{"formula": "GeO2", "sg": "I-4m2", "xc": "HSE06@PBE", "calculated smallest valence-to-conduction band gap at the same k-point [eV]": 5.397, "expt.": "GeO2 (rutile, P42/mnm): band gap 4.68 eV (10 K, optical absorption)"}
{"formula": "PdRhFe2", "sg": "P4/mmm", "xc": "PBE", "remark": "not the ground state", "calculated E_gap [eV]": 0.00}